DFT results

Calculations on B2CeCo2N (I4/mmm) with DFT-PBE yield a volume of 10.7 Å³/atom.

Calculations on BaLi2 (P6_3/mmc) with DFT-r2SCAN yield a magnetic moment of 0.00 μB/atom.

With DFT-r2SCAN, we obtain for CrCuO5P (C2/c) a density of 4.36 g/cm³, an energy above competing phases of 11 meV/atom and a cohesive energy of 5.14 eV/atom.

Calculations on AgCl6Cs2Mn (P4_2/mnm) with DFT-PBE yield a density of 3.61 g/cm³, an energy above competing phases of -11 meV/atom and a cohesive energy of 3.03 eV/atom.

Calculations on Be2Ni (Pnma) with DFT-r2SCAN yield a magnetic moment of 0.00 μB/atom.

Calculations on RbBaBi (Pnma) with DFT-r2SCAN yield a density of 4.97 g/cm³, an energy above competing phases of 7 meV/atom and a cohesive energy of 2.60 eV/atom.

Calculations on As6Mn7Rb4 (C2) with r²SCAN+rVV10 yield a computed band gap of 0.63 eV.

Calculations on HO6P2Rb (Cc) with DFT-r2SCAN yield a formation energy of -1.80 eV/atom.

With DFT-r2SCAN, we obtain for Bi2O5Se (Cmc2_1) a density of 7.76 g/cm³, an energy above competing phases of 30 meV/atom and a cohesive energy of 3.81 eV/atom.

Calculations on NaS4Y (P4/nbm) with DFT-HSE06 yield a computed band gap of 1.93 eV.

Calculations on Ni3Sn2Ti2 (R3m) with DFT-r2SCAN yield a density of 7.86 g/cm³, an energy above competing phases of 67 meV/atom, a cohesive energy of 4.72 eV/atom and a states at Fermi level of 0.49 per eV per atom.

With DFT-r2SCAN, we obtain for Li3PS4 (Pmn21) a volume of 19.7 Å³/atom.

Calculations on Au2InNa2 (P-3m1) with DFT-r2SCAN yield a density of 7.87 g/cm³, a cohesive energy of 2.59 eV/atom and a states at Fermi level of 0.40 per eV per atom.

Calculations on Co3NPt (P3m1) with DFT-r2SCAN yield a density of 11.80 g/cm³, an energy above competing phases of 237 meV/atom, a cohesive energy of 4.79 eV/atom and a states at Fermi level of 0.86 per eV per atom.

Calculations on Ga4Hg3Se9 (C2) with r²SCAN+rVV10 yield a magnetic moment of 0.00 μB/atom.

Calculations on inverse perovskite Dy3InN with DFT-PBE (remark: 4f levels left out) yield a computed band gap of 0.00 eV.

Calculations on Fe2LiP2 (P-4m2) with DFT-r2SCAN yield a largest atomic moment of 2.62 μB, a magnetisation of 0.00 T and a size of the spin polarisation at Fermi level of 0.0 %.

With r²SCAN+U, we obtain for CsCuF6Fe (C2/c) a volume of 15.6 Å³/atom.

With DFT-r2SCAN, we obtain for GdRu2Si2 (I4/mmm) a magnetic moment of 1.44 μB/atom. As measured, GdRu2Si2 (I4/mmm) has a saturation moment per atom of 1.4 μB (ThCr2Si2-type tetragonal, forced ferromagnetic, single crystal, 5 K, magnetization).

Calculations on CsO2Tl (R-3m) with PBEsol, quasi-harmonic to first order yield a mean linear thermal expansion at 300 K by PBEsol of 18.2 10⁻⁶/K, a mean Grüneisen parameter at 300 K by PBEsol of 1.99, a thermal expansion along a at 300 K by PBEsol of 17.1 10⁻⁶/K, a thermal expansion along b at 300 K by PBEsol of 17.1 10⁻⁶/K and a thermal expansion along c at 300 K by PBEsol of 20.5 10⁻⁶/K.

Calculations on GaGe5Mn6Tm (Cm) with DFT-r2SCAN (remark: 4f moments left out) yield a largest atomic moment of 3.26 μB, a magnetisation of 0.00 T, a size of the spin polarisation at Fermi level of 0.0 % and a lead of parallel spins over the best other order of -24 meV per magnetic atom.

With DFT-r2SCAN, we obtain for K2S2Se (Cmc2_1) a magnetic moment of 0.00 μB/atom.

Calculations on ordered Mg0.2Cd0.8Te0.2Se0.8 (I-4m2) with DFT-r2SCAN yield a magnetic moment of 0.00 μB/atom.

Calculations on Co7Si (Im-3m) with DFT-r2SCAN yield a density of 8.35 g/cm³, an energy above competing phases of 10 meV/atom, a cohesive energy of 4.83 eV/atom and a states at Fermi level of 0.77 per eV per atom.